Simulation summary

When C12H16Cl4N2O6Pt (P-1) at ambient pressure is measured, the volume is 11.36 Å³/atom (173 K, diffraction). At the LDA level, C<sub>12</sub>H<sub>16</sub>Cl<sub>4</sub>N<sub>2</sub>O<sub>6</sub>Pt (P-1) (at 4 gigapascals) shows a volume of 9 Å3/atom.